{"formula": "Nb2NiAs", "sg": "P21/m", "xc": "r2SCAN", "cell length a [Å]": 5.117, "unit-cell parameter b [Å]": 3.608, "unit cell dimension c [Å]": 7.083, "ρ [g/cm^3]": 8.627, "average nearest-neighbour interatomic distance [Å]": 2.451, "β angle of the conventional unit cell [°]": 109.9}
{"formula": "Cs4PtO4", "sg": "C2/m", "xc": "r2SCAN", "cell length a [Å]": 10.29, "unit-cell parameter b [Å]": 6.713, "unit cell dimension c [Å]": 6.678, "ρ [g/cm^3]": 5.974, "average nearest-neighbour interatomic distance [Å]": 2.392, "β angle of the conventional unit cell [°]": 107.6}
{"formula": "BaGd2NiO5", "sg": "Immm", "xc": "PBEsol", "cell length a [Å]": 3.745, "unit-cell parameter b [Å]": 5.761, "unit cell dimension c [Å]": 11.35, "ρ [g/cm^3]": 8.009, "average nearest-neighbour interatomic distance [Å]": 2.204, "expt.": "a = 3.786, b = 5.828, c = 11.48 Å (diffraction, on the paper's own axes)"}
{"formula": "C30H36Br2N2O4", "sg": "P-1", "case": "under an applied pressure of 1.5 GPa", "xc": "r²SCAN+D3(BJ)", "remark": "doubtful: two programs disagree under rVV10", "cell length a [Å]": 4.033, "unit-cell parameter b [Å]": 8.332, "unit cell dimension c [Å]": 18.36, "expt.": "C30H36Br2N2O4 (P-1): a = 4.681, b = 8.334, c = 18.206 Å (153 K, X-ray diffraction, on the paper's own axes)"}
{"formula": "Rb2CuPo2", "sg": "Ibam", "case": "+1% (001) biaxial strain", "xc": "r2SCAN", "cell length a [Å]": 7.693, "unit-cell parameter b [Å]": 15.05, "unit cell dimension c [Å]": 7.073, "ρ [g/cm^3]": 5.292, "average nearest-neighbour interatomic distance [Å]": 3.095, "minimum first-shell distance around Po [Å]": 2.715}
{"formula": "Ge3S2Te4", "sg": "P3m1", "case": "under an applied pressure of 3 GPa", "xc": "r²SCAN+rVV10", "cell length a [Å]": 3.612, "unit cell dimension c [Å]": 18.63, "ρ [g/cm^3]": 6.252, "average nearest-neighbour interatomic distance [Å]": 2.639, "minimum first-shell distance around Ge [Å]": 2.468, "longest Ge bond length in the first coordination shell [Å]": 2.777}
{"formula": "RbV4O9", "sg": "Ama2", "xc": "PBE+U", "cell length a [Å]": 10.43, "unit-cell parameter b [Å]": 7.235, "unit cell dimension c [Å]": 12.69}
{"formula": "palmierite-type Ba3Nb2O8", "case": "-1% (0001) biaxial strain", "xc": "r2SCAN", "cell length a [Å]": 5.999, "unit cell dimension c [Å]": 21.50, "ρ [g/cm^3]": 5.396, "average nearest-neighbour interatomic distance [Å]": 2.031, "minimum first-shell distance around Ba [Å]": 2.579, "longest Ba bond length in the first coordination shell [Å]": 2.779, "expt.": "unstrained Ba3Nb2O8 (R-3m): a = 6.048, c = 21.289 Å (diffraction)"}
{"formula": "Yb2AgAuIn4", "sg": "Amm2", "case": "-1.5% axial strain in the [010] direction", "xc": "r2SCAN", "cell length a [Å]": 7.581, "unit-cell parameter b [Å]": 4.532, "unit cell dimension c [Å]": 10.84, "ρ [g/cm^3]": 9.904, "average nearest-neighbour interatomic distance [Å]": 2.901, "minimum first-shell distance around Ag [Å]": 2.828}
{"formula": "MoSi3C4", "sg": "Pmm2", "case": "Pm order", "xc": "r2SCAN", "cell length a [Å]": 3.052, "unit-cell parameter b [Å]": 6.365, "unit cell dimension c [Å]": 4.532, "ρ [g/cm^3]": 4.305, "average nearest-neighbour interatomic distance [Å]": 1.895}
{"formula": "CaRh3Ge2", "sg": "P6/mmm", "case": "-1% axial strain in the [0001] direction", "xc": "r2SCAN", "cell length a [Å]": 5.655, "unit cell dimension c [Å]": 3.679, "ρ [g/cm^3]": 8.052, "average nearest-neighbour interatomic distance [Å]": 2.594, "minimum first-shell distance around Ca [Å]": 3.265, "longest Ca bond length in the first coordination shell [Å]": 3.679}
{"formula": "TiMoReS6", "sg": "P3m1", "case": "under an applied pressure of 4 GPa", "xc": "r²SCAN+rVV10", "cell length a [Å]": 3.212, "unit cell dimension c [Å]": 17.08, "ρ [g/cm^3]": 5.683, "average nearest-neighbour interatomic distance [Å]": 2.389, "minimum first-shell distance around Ti [Å]": 2.382, "longest Ti bond length in the first coordination shell [Å]": 2.403}